Simulation summary

Calculations on LiAuTe2 in P3m1 with LDA yield a ΔH_f of -0.2 eV/atom.
Calculations on Ag4SrAs2 in R-3m with MS-B86bl yield a ΔH_f of -0.3 eV/atom.
With PBEsol, we obtain for CdHg2Te3 in I-4m2 a ΔH_f of -0.2 eV/atom.
Calculations on zinc telluride in F-43m (under +1.5% shear between [110] and [001]) with PBEsol (remark: without LO-TO splitting) yield a maximum zone-center phonon frequency (no LO-TO splitting) of 184 1/cm. As measured, unstrained ZnTe (zinc blende, F-43m) has a highest zone-centre phonon of 177 cm⁻¹ (single crystal, 300 K, off-resonance Raman).
Calculations on Ag2SiSe3 in P21/c with PBEsol yield a crystallographic density D_x of 5.723 g/cm³, a mean NN distance of 2.389 Å, an a of 6.719 Å, a b-axis length of 6.867 Å, a c-axis lattice parameter of 13.65 Å and a lattice parameter β (conventional cell) of 117.6 degrees.
Calculations on TiVS2Te2 in P-6m2 (lattice fixed to that of TiMoS2Te2) with optB88-vdW yield an average DOS within approximately ±0.2 eV of the Fermi level of 0.825 states/eV per atom, a spin polarization ratio near the Fermi energy of 27.05 % and a largest local magnetic moment (spin contribution) of 0.820 Bohr magnetons.
With PET-OMAD-S+D3(BJ) (machine-learned potential), we obtain for InAl3PSb3 in R3m (-1% uniaxial strain along [11-20]) a strain energy per atom of 0.635 meV atom⁻¹ and a uniaxial normal stress (compression negative) of -0.751 GPa.
With HSE06, we obtain for TiMg2 in P6/mmm an elastic stiffness constant C44 of 36.50 GPa, a Hill-averaged Poisson ratio of 0.228, a longitudinal acoustic velocity (polycrystalline average) of 6.688 km/s, a transverse sound velocity v_t of the polycrystalline aggregate of 3.969 km/s and a Debye temperature derived from elastic moduli of 481.6 K.
With r2SCAN, we obtain for BaSI in Immm (remark: doubtful) a harmonic average of the effective mass of holes over crystal directions of 3.658 m_e.
Calculations on tungsten in Im-3m (-0.5% [111] uniaxial strain) with r2SCAN yield an average DOS within approximately ±0.2 eV of the Fermi level of 0.399 states/eV per atom, an average Fermi velocity of 8.567 10⁵ m/s, a Drude plasma energy ħω_p averaged over directions of 7.495 eV, a Drude ħω_p (ab-plane component) of 7.474 eV, a free-carrier plasma energy in the c direction of 7.538 eV and an orientation-averaged ρλ product of 8.991 10⁻¹⁶ Ω m². When W (Im-3m) is measured, the product of resistivity and mean free path is 10.1 10⁻¹⁶ Ω m² (film, by Fuchs' model, Fuchs-Sondheimer fit of resistivity against thickness). When unstrained W (Im-3m) is measured, the plasma energy is 6.2 eV (295 K, Drude fit) and the plasma energy is 6.4 eV.
With r2SCAN, we obtain for ordered Zn0.5Hg0.5S in Pmn2_1 (under biaxial strain of -1.5% in the (001) plane) a calculated band-gap energy of 0.9 eV.
With evGW0@r²SCAN, we obtain for 4H-gallium selenide (-1% [11-20] uniaxial strain) a calculated smallest direct gap of 2.324 eV. Measurements on GaSe (P63mc) find a band gap of 3.5 eV (film, 1 layer, 77 K, scanning tunnelling spectroscopy).
Calculations on ScCu4Cd in F-43m with HSE06 yield a volume per atom of 15 Å^3/atom.
Calculations on LaCuSi3 in Fmm2 with HSE06 yield an average DOS within approximately ±0.4 eV of the Fermi level of 0.313 states/eV per atom.
With r2SCAN, we obtain for silver carbonate in P2_1/m (under an applied pressure of 7.5 GPa) a softest optical mode frequency at q = 0 (negative if unstable) of 24.59 1/cm.
Calculations on CdGdPtGe2 in F222 with r2SCAN yield an average DOS within approximately ±0.4 eV of the Fermi level of 0.244 states/eV per atom, a spin polarization ratio near the Fermi energy of -9.01 % and a largest local magnetic moment (spin contribution) of 7.130 Bohr magnetons.
With r2SCAN, we obtain for VFeF6 in R-3 (under biaxial strain of -2% in the (0001) plane) a softest optical mode frequency at q = 0 (negative if unstable) of 133.4 1/cm.
Calculations on n = 3 Ruddlesden–Popper Sr4Ti3O10 (under biaxial strain of +1.6% in the (110) plane) with r2SCAN yield a softest optical mode frequency at q = 0 (negative if unstable) of -90.47 1/cm, a one-third of the trace of the high-frequency dielectric tensor of 5.104 and an orientationally averaged refractive index in the long-wavelength limit of 2.259. In experiments on unstrained Sr4Ti3O10 (I4/mmm), the electronic permittivity is 4.7 (powder, infrared reflectivity fit).
With PET-MAD-S 1.6 (machine-learned potential), we obtain for MgB2C2 in Pnnm (under an applied pressure of 10 GPa) a κ_l,avg (300 K) of 58.23 W/m-K and a Tr(κ_L)/3 at room temperature with zero isotopic mass variance of 66.39 W/m-K.
With r2SCAN, we obtain for Zr2InN in R-3m a bulk resistivity at room temperature of 31 micro-ohm cm.
With TM, we obtain for Sn3Zn2SeSTe3 in Cm a harmonic average of the effective mass of holes over crystal directions of 0.416 m_e.
With r2SCAN, we obtain for Ti3PdAg2 in P4/mmm a net magnetization of 0.5 μB per atom.
With PET-MAD-S 1.6 (machine-learned potential), we obtain for Au2PtZn4 in R-3m a bulk modulus B of 101 GPa.
With rVV10, we obtain for tin diselenide in R-3m (under an applied pressure of 6 GPa) a softest optical mode frequency at q = 0 (negative if unstable) of 105.2 1/cm.